Calculated properties

We ran r2SCAN on the point defect Nb_{Mo} in Mo2CSi in P-6m2, hexagonal (substitution level 1/18) and found that its lattice constant a is 2.982 Å, its lattice constant c is 6.524 Å, its mean distance from the doped site to its 3 nearest neighbours is 2.237 Å and its change in volume per atom is 0.639 %.

When I substituting for S (4-fold site) in V3S4 in P63/m (1 in 16) is calculated with r2SCAN, the lattice constant a is 9.238 Å, the lattice constant c is 3.247 Å, the mean distance from the doped site to its 4 nearest neighbours is 2.745 Å and the change in volume per atom is 2.339 %.

We ran PBEsol on the point defect S_{Se} in YSeF in Pnma, orthorhombic (substitution level 1/8) and found that its lattice constant a is 11.36 Å, its lattice constant b is 4.037 Å, its lattice constant c is 5.525 Å, its mean distance from the doped site to its 5 nearest neighbours is 2.810 Å and its change in volume per atom is -0.764 %.

When the point defect Fe_{V} in VSe in Cmcm, orthorhombic (substitution level 1/16) is calculated with r2SCAN, the lattice constant a is 3.830 Å, the lattice constant b is 6.388 Å, the lattice constant c is 6.024 Å, the mean distance from the doped site to its 6 nearest neighbours is 2.638 Å and the change in volume per atom is -0.132 %.

We ran HSE06 on HfAl6SrO12 in C2, monoclinic and found that its lattice constant a is 10.36 Å, its lattice constant b is 8.888 Å and its lattice constant c is 5.888 Å.

When the point defect Ca_{Ba} in RuLaBa2O6 in R-3, rhombohedral (substitution level 1/6) is calculated with r2SCAN (remark: not the ground state), the lattice constant a is 6.059 Å, the lattice constant c is 14.53 Å and the change in volume per atom is -1.869 %.

When HfZrIr4Zn2 in P4/mmm is calculated with r2SCAN, the lattice constant a is 4.444 Å and the lattice constant c is 6.288 Å.

We ran rVV10 on TiBr2I in Cmcm, orthorhombic and found that its lattice constant a is 11.43 Å, its lattice constant b is 7.040 Å and its lattice constant c is 6.102 Å.

When the point defect Zn_{Al} (13-fold site) in β-Al9Mn3Si (substitution level 1/18) is calculated with r2SCAN, the lattice constant a is 7.451 Å, the lattice constant c is 7.714 Å, the mean distance from the doped site to its 13 nearest neighbours is 2.801 Å and the change in volume per atom is 0.061 %.

We ran r2SCAN on CaLa4Te5 in I4/mmm and found that its lattice constant a is 4.572 Å and its lattice constant c is 32.44 Å.

We ran r2SCAN on InSc2Mg in P4/mmm, tetragonal and found that its lattice constant a is 4.587 Å and its lattice constant c is 4.267 Å.

When Au3Ni3Te8 in R-3m, rhombohedral is calculated with r2SCAN, the lattice constant a is 7.827 Å and the lattice constant c is 19.85 Å.

When the point defect La_{Ca} in Hf2PbCaO6 in Imm2, orthorhombic (substitution level 1/4) is calculated with r2SCAN, the lattice constant a is 5.774 Å, the lattice constant b is 8.081 Å, the lattice constant c is 5.803 Å, the mean distance from the doped site to its 5 nearest neighbours is 2.484 Å and the change in volume per atom is 1.127 %.

When tetragonal spinel V2ZnO4 is calculated with PBEsol (remark: not the ground state), the lattice constant a is 5.886 Å and the lattice constant c is 8.323 Å. In the lab, it shows a = 5.953, c = 8.374 Å (1.8 K, neutron powder diffraction).

We ran r2SCAN on Co3Mn2Si in Cmmm, orthorhombic and found that its lattice constant a is 3.971 Å, its lattice constant b is 11.97 Å and its lattice constant c is 5.630 Å.

We ran PBEsol on a (100)-oriented slab of In6Y (approximately 10 Å thick) and found that its lattice constant a is 6.541 Å, its lattice constant b is 8.379 Å, its mean distance to the nearest neighbour is 2.908 Å and its height between the outermost atoms is 8.712 Å.

When AlV7 in Cmmm, orthorhombic is calculated with r2SCAN, the lattice constant a is 6.040 Å, the lattice constant b is 8.589 Å and the lattice constant c is 4.150 Å.

We ran r2SCAN on In2Cu2NiRhZr2 in P-4m2, tetragonal and found that its lattice constant a is 4.512 Å and its lattice constant c is 6.405 Å.

When the point defect Ni_{Fe} in Ir5Fe in P4/mmm, tetragonal (substitution level 1/8) is calculated with PBEsol, the lattice constant a is 2.696 Å, the lattice constant c is 11.18 Å, the mean distance from the doped site to its 12 nearest neighbours is 2.625 Å and the change in volume per atom is -0.024 %.

We ran r2SCAN on the point defect Mo_{Zr} in AlZrSr2O6 in Fm-3m, cubic (substitution level 1/4) and found that its lattice constant a is 7.880 Å, its mean distance from the doped site to its 6 nearest neighbours is 1.920 Å and its change in volume per atom is -1.946 %.

We ran r2SCAN on the point defect Sr_{La} in Ga2Rh3La in P6/mmm, hexagonal (substitution level 1/6) and found that its lattice constant a is 5.651 Å, its lattice constant c is 3.800 Å, its mean distance from the doped site to its 20 nearest neighbours is 3.413 Å and its change in volume per atom is 0.156 %.

When Ba substituting for La in La2Pt6PdB in R-3m (1 in 8) is calculated with r2SCAN, the lattice constant a is 5.665 Å, the lattice constant c is 20.36 Å, the mean distance from the doped site to its 6 nearest neighbours is 3.199 Å and the change in volume per atom is 0.515 %.

We ran r2SCAN on Ca2MgAu4Ga3 in P-4m2 and found that its lattice constant a is 4.350 Å and its lattice constant c is 10.94 Å.

We ran r2SCAN on the point defect Mg_{In} (next to 4 Ga and 8 In) in BiGaIn6 in P4/mmm, tetragonal (substitution level 1/24) and found that its lattice constant a is 4.890 Å, its lattice constant c is 8.733 Å, its mean distance from the doped site to its 12 nearest neighbours is 3.199 Å and its change in volume per atom is -0.670 %.